| Compound | Symmetry | Functional | Result | measured |
|---|---|---|---|---|
| Ti4N5 | I4/m | phonons alone in r²SCAN, at 300 K | electronic mean free path ℓ at T = 300 K from r²SCAN, with any spin–orbit coupling correction included 2.9 nm; ρ_ph(300 K) 76.22 μΩ cm | - |
| V5B6 | Cmmm | phonons alone in r²SCAN, at 300 K | electronic mean free path ℓ at T = 300 K from r²SCAN, with any spin–orbit coupling correction included 10.2 nm; ρ_ph(300 K) 12.57 μΩ cm | - |
| Hf2MoTl | P4/mmm | the Boltzmann equation for a metal (on r²SCAN's electron-phonon coupling, with PBEsol's spin-orbit correction) | electronic mean free path ℓ at T = 300 K from r²SCAN, with any spin–orbit coupling correction included 5.9 nm; ρ_ph(300 K) 36.57 μΩ cm; ρ(300 K) for 8 nm × 8 nm wire (r2SCAN, SOC-corrected where applicable) 53.2 μΩ cm; τ_Drude (300 K, r2SCAN, SOC-corrected where applicable) 9.5 fs; resistivity anisotropy ρ_max/ρ_min (r2SCAN, with any spin-orbit correction) 1.10; electrical resistivity due to phonon scattering at 300 K in the direction of highest conductivity (r²SCAN plus any spin-orbit coupling correction) 35.47 μΩ cm | - |
| β-Nb2C | - | phonons alone in r²SCAN, at 300 K | electronic mean free path ℓ at T = 300 K from r²SCAN, with any spin–orbit coupling correction included 5.7 nm; phonon-limited electrical resistivity at 300 K (r2SCAN, including any spin-orbit correction) 37.78 μΩ cm | - |
| CaIn2 | P63/mmc | phonons alone in r²SCAN, at 300 K | electronic mean free path ℓ at T = 300 K from r²SCAN, with any spin–orbit coupling correction included 29.5 nm; phonon-limited electrical resistivity at 300 K (r2SCAN, including any spin-orbit correction) 30.65 μΩ cm | - |
| ScTi5N4 | C2/m | phonons alone in r²SCAN, at 300 K | electronic mean free path ℓ at T = 300 K from r²SCAN, with any spin–orbit coupling correction included 4.8 nm; phonon-limited electrical resistivity at 300 K (r2SCAN, including any spin-orbit correction) 39.90 μΩ cm | - |
| Mg2ZrCu | I4/mmm | phonons alone in r²SCAN, at 300 K | electronic mean free path ℓ at T = 300 K from r²SCAN, with any spin–orbit coupling correction included 7.2 nm; ρ_ph(300 K) 36.31 μΩ cm | - |
| Zr2Be2Zn | Cmmm | phonons alone in r²SCAN, at 300 K | electronic mean free path ℓ at T = 300 K from r²SCAN, with any spin–orbit coupling correction included 4.8 nm; phonon-limited electrical resistivity at 300 K (r2SCAN, including any spin-orbit correction) 32.15 μΩ cm | - |
| LaPt3Si | P4mm | the Boltzmann equation for a metal (on r²SCAN's electron-phonon coupling, with PBEsol's spin-orbit correction) | electronic mean free path ℓ at T = 300 K from r²SCAN, with any spin–orbit coupling correction included 4.9 nm; ρ_ph(300 K) 36.30 μΩ cm; ρ(300 K) for 8 nm × 8 nm wire (r2SCAN, SOC-corrected where applicable) 36.2 μΩ cm; τ_Drude (300 K, r2SCAN, SOC-corrected where applicable) 8.0 fs; resistivity anisotropy ρ_max/ρ_min (r2SCAN, with any spin-orbit correction) 1.72; electrical resistivity due to phonon scattering at 300 K in the direction of highest conductivity (r²SCAN plus any spin-orbit coupling correction) 26.16 μΩ cm | resistivity 57.3 μΩ cm (polycrystal, 295 K) |
| cubic Laves phase CaPd2 | - | phonons alone in r²SCAN, at 300 K | electronic mean free path ℓ at T = 300 K from r²SCAN, with any spin–orbit coupling correction included 8.7 nm; phonon-limited electrical resistivity at 300 K (r2SCAN, including any spin-orbit correction) 20.26 μΩ cm | - |
| Sc4SbTe4 | C2/m | the Boltzmann equation for a metal (on r²SCAN's electron-phonon coupling, with PBEsol's spin-orbit correction) | electronic mean free path ℓ at T = 300 K from r²SCAN, with any spin–orbit coupling correction included 9.7 nm; ρ_ph(300 K) 35.55 μΩ cm; ρ(300 K) for 8 nm × 8 nm wire (r2SCAN, SOC-corrected where applicable) 62.8 μΩ cm; τ_Drude (300 K, r2SCAN, SOC-corrected where applicable) 19.2 fs; resistivity anisotropy ρ_max/ρ_min (r2SCAN, with any spin-orbit correction) 1.56; electrical resistivity due to phonon scattering at 300 K in the direction of highest conductivity (r²SCAN plus any spin-orbit coupling correction) 30.27 μΩ cm | - |
| Zr3Nb2Ge3 | P63/mcm | phonons alone in r²SCAN, at 300 K | electronic mean free path ℓ at T = 300 K from r²SCAN, with any spin–orbit coupling correction included 3.9 nm; phonon-limited electrical resistivity at 300 K (r2SCAN, including any spin-orbit correction) 61.74 μΩ cm | - |